Simulation summary

Calculations on 21R-carborundum ((11-20) plane strained biaxially by +1.5%) with PBE+D3 yield a hole mass (harmonic mean over directions) of 0.672 m_e, an energy relative to the unstrained cell of 7.986 meV/atom and a mean in-plane stress, positive in tension of 7.861 GPa. When unstrained SiC (alpha, wurtzite, P63mc) is measured, the hole mass is 1 m_e (300 K).
With PET-OMat-S+D3(BJ) (machine-learned potential), we obtain for copper cobalt tin sulphide in Fmm2, no. 42 ((001) plane strained biaxially by +2%) a volume of 19.2 Å³ per atom. As measured, unstrained Cu2CoSnS4 (I-42m) has a volume of 19.63 Å³/atom (diffraction).
With PBE, we obtain for HfNb4N5 (hafnium niobium nitride) in I4/mmm, no. 139 (at a pressure of 6 GPa) a volume of 10.8 Å³ per atom.
Calculations on Y2ScAlN4 in R-3m with PET-OMat-S (machine-learned potential) yield a volume of 12.3 Å³ per atom.
Calculations on ordered Sn0.5Ge0.5O2 in Cmmm, no. 65 (uniaxial strain ε = +0.75% along [010]) with PBE (remark: doubtful) yield a static dielectric constant of 15.0.
Calculations on a two-dimensional (2D) nanosheet of InSbS3 (in the BiSbS3 lattice) with PBE yield an ionization energy of 6.08 eV.
With r²SCAN, we obtain for ordered W0.5Mo0.5O3 in P4/mmm, no. 123 (remark: doubtful) a hole mass (harmonic mean over directions) of 1.700 m_e.
Calculations on intermetallic ZnAl2 in P-3m1, no. 164 ((0001) plane strained biaxially by -3%) with PBEsol (remark: doubtful: the k-mesh, or the interpolation on it, may be too coarse; without LO-TO splitting) yield a highest zone-center phonon of 267 cm⁻¹.